First-principles data

Calculations on Al$_{5}$As$_{4}$InP$_{2}$ (space group P3m1) with HSE06 yield an electron effective mass m* of 0.34 m0.

Calculations on C$_{20}$H$_{20}$AsF$_{6}$O$_{4}$S$_{12}$ (space group P$\bar{1}$) (at 4 GPa) with rVV10 yield a lattice parameter along the a axis of 5.179 angstrom, a cell length b of 8.908 angstrom, a cell parameter along the c axis of 15.48 angstrom, a mass per unit volume of 2.320 g/cm^3, an average nearest-neighbour interatomic distance of 1.348 angstrom and a shortest H–neighbor distance in the first coordination shell of 1.088 angstrom. When C20H20AsF6O4S12 (P-1) is measured, a = 5.752, b = 9.428, c = 15.874 Å (single crystal, 293 K, single-crystal X-ray diffraction, on the paper's own axes).

Calculations on CuMg$_{7}$O$_{8}$ (space group R$\bar{3}$m) with PBEsol yield a magnetic moment per atom of 0.1 μ_B/atom.

Calculations on lanthanum diphosphide (LaP$_{2}$) (space group Fm$\bar{3}$m) with HSEsol yield an electronic density of states near the Fermi level (within about 0.2 eV) of 0.801 states/eV per atom and an average Fermi velocity of 6.827 10⁵ m/s.